First-principles data

Calculations on IrB (Cmcm, No. 63) with HSE06 yield a volume of 11.2 Å³/atom.
Calculations on Mn13Fe3 (Amm2) (+1.2% biaxial strain in the (100) plane) with MEAM (force field) yield a volume of 12.4 Å³/atom.
Calculations on ErRbS₂ (R3̄m, No. 166) (-2% [11̄00] uniaxial strain) with PBEsol yield a volume of 26.0 Å³/atom. As measured, unstrained ErRbS2 (R-3m) has a volume of 26.67 Å³/atom (293 K, diffraction).
With rMS-RPBEl, we obtain for Sc₃Ra₂BaSi₃H₃ (R3, No. 146) a volume of 25.9 Å³/atom.
Calculations on Zr2Co2Cu (C2/c) with HISS yield a volume of 15.4 Å³/atom.
With PET-MAD-S 1.6 (machine-learned potential), we obtain for Pd₇V (I4/mmm, No. 139) (+2% (110) biaxial strain) a volume of 15.0 Å³/atom.
Calculations on PdPt₅Ta₄ (P4/mmm, No. 123) (+1.5% [100] uniaxial strain) with PET-OMAD-S (machine-learned potential) yield a volume of 15.8 Å³/atom.
With MACE-MPA-0 (machine-learned potential), we obtain for PdZn (Pmmn) a volume of 14.9 Å³/atom. In experiments on PdZn (P4/mmm), the volume is 14.06 Å³/atom (diffraction).
Calculations on Zr₂HfCo₂S₈ (C2/m, No. 12) with PBEsol yield a volume of 17.7 Å³/atom.
With r2SCAN, we obtain for AgIn2Br7 (R-3m) a volume of 29.5 Å³/atom.
With rVV10, we obtain for C₂H₄Te₂ (Pna2₁, No. 33) a volume of 16.8 Å³/atom.
With r²SCAN+rVV10, we obtain for SnC₂O₄ (C2/c, No. 15) (-0.5% (001) biaxial strain) a volume of 13.1 Å³/atom.
With PBEsol, we obtain for Mg₆W (Fm3̄m, No. 225) a volume of 21.6 Å³/atom.
Calculations on C23H11F5O2S2 (P-1) (at 1 GPa) with r²SCAN+D3(BJ) (remark: doubtful: the cell isn't fully relaxed) yield a volume of 9.9 Å³/atom. Experiment gives C23H11F5O2S2 (P-1) at ambient pressure a volume of 11.21 Å³/atom (293 K, diffraction).
Calculations on C4H4N8 (P21/c) (at 0.5 GPa) with PET-MAD-S 1.6+D3(BJ) (machine-learned potential) yield a volume of 9.7 Å³/atom. Experimentally, C4H4N8 (P21/c) at ambient pressure has a volume of 10.18 Å³/atom (100 K, diffraction).
Calculations on rock-salt CdO (-1% (110) biaxial strain) with WC yield a volume of 12.7 Å³/atom. Experiment gives unstrained CdO (Fm-3m) a volume of 12.94 Å³/atom (diffraction).
With PBEsol, we obtain for SnAuAg₄Sb₂ (P4̄m2, No. 115) a volume of 19.9 Å³/atom.
Calculations on GaTa₂Cl₆ (C2/m, No. 12) with rev-vdW-DF2 yield a volume of 23.1 Å³/atom.
Calculations on SnSi₄CGe₄ (I4̄m2, No. 119) with r2SCAN yield a volume of 20.0 Å³/atom.
Calculations on Ge₂S₅ (C2/m, No. 12) with r2SCAN yield a volume of 23.9 Å³/atom.
Calculations on Mn₂Hf₇ (C2/m, No. 12) with PBEsol yield a volume of 18.7 Å³/atom.
With PBEsol, we obtain for ordered Mg₀.₅Zn₀.₅TaPt₂ (R3̄m, No. 166) a volume of 15.8 Å³/atom.
Calculations on Ti₃SrO₇ (P2₁/m, No. 11) with PBEsol yield a volume of 12.1 Å³/atom.
With MACE-MPA-0 (machine-learned potential), we obtain for Al₄Ni₂CoMn (P4/mmm, No. 123) a volume of 12.1 Å³/atom.